ordered Cs0.5K0.5TiO6I [C2] was studied in HSE, where its minimum distance from K to its nearest neighbors equals 2.907 Å and its maximum first-shell bond length around potassium equals 2.984 Å.

Within r²SCAN+D3(BJ), niobium disulfide (NbS2) [Pa-3] is found to have a speed of sound (shear waves, polycrystal) of 2.861 km/s and an elastic-constant Debye temperature TD of 362.5 K. Measurements on NbS2 (2H, P63/mmc) find a Debye temperature of 259 K (calorimetric, heat capacity).